DFT results

According to r²SCAN, BaZnGe2O6 [R-3] (on the lattice of SrZnGe2O6) has an orientationally averaged effective hole mass (harmonic average) of 1.878 mₑ, a Hill-averaged shear modulus GH of 56.09 GPa, an E_VRH of 149.7 GPa, a C11 of 289.9 GPa and a C12 of 109.3 GPa.
At the HSE level, Ca3GeO [Imma] (+1.5% uniaxial strain along [010]) shows a length of lattice vector a of 6.651 angstrom, a b-axis length of 9.571 angstrom, a unit-cell parameter c of 6.667 angstrom, a volumetric mass density of 3.269 g/cm^3, an average nearest-neighbor distance of 2.520 angstrom and a min. Ca–1NN distance of 2.361 angstrom. Experiment gives Ca3GeO (Imma) a = 6.676, b = 9.441, c = 6.676 Å (single crystal, 100 K, single-crystal XRD, on the paper's own axes).
According to r2SCAN+rVV10, Ge3Bi2Te6 [R3m] (+1.5% uniaxial strain along [11-20]) has a mean atomic volume of 30.7 Å³/atom. Measurements on unstrained Ge3Bi2Te6 (R3m) find a volume of 28.37 Å³/atom (diffraction).
At the SCAN level, AlGaNAs [Pmm2] (Pmm2 order with 44% unlike pairs) shows a density of states within about 0.4 eV of the Fermi energy of 0.113 states/eV per atom.
At the GGA-PBEsol level, Fe5Co4Pt [P4/mmm] (+1.2% uniaxial strain along [001]) shows a length of lattice vector a of 2.739 angstrom, a unit-cell parameter c of 15.29 angstrom, a volumetric mass density of 10.28 g/cm^3, an average nearest-neighbor distance of 2.441 angstrom, a min. Pt–1NN distance of 2.661 angstrom and a d_max from Pt to its first coordination shell of 2.739 angstrom.
According to MN12-SX, simple cubic P has a calculated energy gap of 0.00 eV. In experiments on P (black, Cmce), the band gap is 0.31 eV (electrical and photoconductivity measurements).
According to HSE, LaYO3 [P2/c] (remark: doubtful: it includes the strain energy of another functional's geometry) has an enthalpy of formation of -3.58 eV atom⁻¹.
According to r²SCAN, perovskite KNiF3 (+1.5% biaxial strain in the (001) plane) (remark: doubtful) has an orientationally averaged effective hole mass (harmonic average) of 8.454 mₑ.
According to GGA-PBEsol, Hf2PtNiSi2 [R3m] has a mean atomic volume of 17.1 Å³/atom.
According to MS2, ordered Si0.5Sn0.5 [I-4] has an orientationally averaged effective hole mass (harmonic average) of 0.166 mₑ.
At the optB86b-vdW level, CO2 [Pbcn] (at 8 GPa) shows a softest optical mode frequency at q = 0 (negative if unstable) of -40.25 1/cm.
According to LAK, Sc2AuGa3 [P3m1] has a density of states within about 0.2 eV of the Fermi energy of 0.227 states/eV per atom.
According to r²SCAN, BeZrIrAl [F-43m] has a mean atomic volume of 14.9 Å³/atom.
According to GGA-PBEsol, ScZrN [P-6m2] has a mean atomic volume of 15.5 Å³/atom.
According to HSEsol, HfPtS3Te [P3m1] has a calculated energy gap of 0.80 eV.
According to r²SCAN, TaRhNi4 [F-43m] (-1% biaxial strain in the (111) plane) has a mean atomic volume of 11.8 Å³/atom.
At the GGA-PBEsol level, ordered Rb0.5NaLi1.5P [R-3m] shows an effective mass of electrons of 0.17 mₑ.
According to HSE, ordered AlP0.5Sb0.5 [I-42d] (-2.4% uniaxial strain along [100]) has an effective mass of electrons of 0.33 mₑ.
At the r2SCAN+D3(BJ) level, C4Cl6 [C2/m] (remark: doubtful) shows a length of lattice vector a of 8.526 angstrom, a b-axis length of 11.02 angstrom and a lattice angle β of the conventional cell of 107.3 degrees.
At the GGA-PBEsol level, SrSi4O9 [C2] (remark: without LO-TO splitting) shows a highest phonon wavenumber at q = 0 (without LO–TO splitting) of 1014 1/cm.
According to WC, Al4S4SeTe [C2/m] has a calculated energy gap of 0.47 eV.
According to optB88-vdW, Y3ScGeBiSe2 [Pm] has a mean atomic volume of 25.5 Å³/atom.
According to r2SCAN-L, AgAuCu4 [C2/m] (-1.5% uniaxial strain along [010]) has a density of states within about 0.4 eV of the Fermi energy of 0.278 states/eV per atom.
According to r²SCAN, Li2MnZrSe4 [P2/m] (spins alternating (010) planes) has a maximum atom-resolved spin moment of 4.383 Bohr magnetons and an E − EFM (FM-initialized reference) of -10.16 meV per Mn atom.